tetragonal Hf₂In₅ in P4/mbm / r2SCAN / magnetic moment: 0.0 μB/atom
trigonal Sn₂Sb₂PoTe₄ in P-3m1 / optB86b-vdW / crystal density: 6.76 g cm⁻³ / E_hull (compound itself excluded from the hull): 21 meV/atom / DOS at EF: 0.00 per eV per atom
Hg2Ti2O(PO4)2 in I4/m, start: r²SCAN / GW (G0W0 from r²SCAN) / calculated Eg: 3.2 eV
cubic PtSbS in P2₁3 / r²SCAN+rVV10 / V/N: 20 Å³/atom
orthorhombic TlBiMo₂O₈ in Pccm / an optimally tuned hybrid (PBE-based, with a spin-orbit correction) / calculated Eg^dir − Eg (optimally tuned hybrid): 0.00 eV
hexagonal thorium monotelluride (ThTe) in P6₃/mmc / r²SCAN+rVV10 / E_hull (compound itself excluded from the hull): 28 meV/atom / DOS at EF: 0.61 per eV per atom
cubic Zn₂Mo₃O₈ in P2₁3 / HSE06 / calculated Eg (direct): 2.30 eV; vs experiment: Zn2Mo3O8 (P63mc): smallest direct gap = 1.9 eV (single crystal, photoelectrochemical photocurrent spectrum)
monoclinic CaSiHF₇ in Cm / r²SCAN+rVV10 / magnetic moment: 0.0 μB/atom
rhombohedral Na₂AgBiBr₆ in R3 / r²SCAN, of the electrons alone, at long wavelengths / birefringence Δn: 0.040 / optical refractive index: 2.053
ReBe4Si in F-43m / PBEsol / ωln: 28.8 meV / defect-free London length λL: 52 nm / superconducting coherence length in the clean limit: 61 nm / relative spread of the superconducting gap Δk across the Fermi surface: 56 % / λ⟨ω²⟩: 1220 meV²
trigonal NaPbLaCl₆ in P3 / HSE06 / calculated Eg (direct): 5.39 eV
tetragonal YScAu₂Sn₂ in P-4m2 / r²SCAN+rVV10, averaged at 300 K / average hole effective mass: 0.45 m₀
cubic HfRh₂Zn in Fm-3m / r2SCAN / width of the photon-energy range with indefinite permittivity: 0.00 eV / chroma C*: 19 / CIE 1976 lightness (L*): 72 / CIELAB a*: 19 / color coordinate b*: 3 / lowest plasma energy ħω_p over all polarisations: 2.94 eV
cubic LuPtPb in F-43m / r2SCAN / ΔEf: -0.9 eV/atom
cubic HfRu₂Be in Fm-3m / r2SCAN / ΔEf: -0.4 eV/atom
rhombohedral La₃O₂NSe in R3m / r2SCAN / V/N: 20 Å³/atom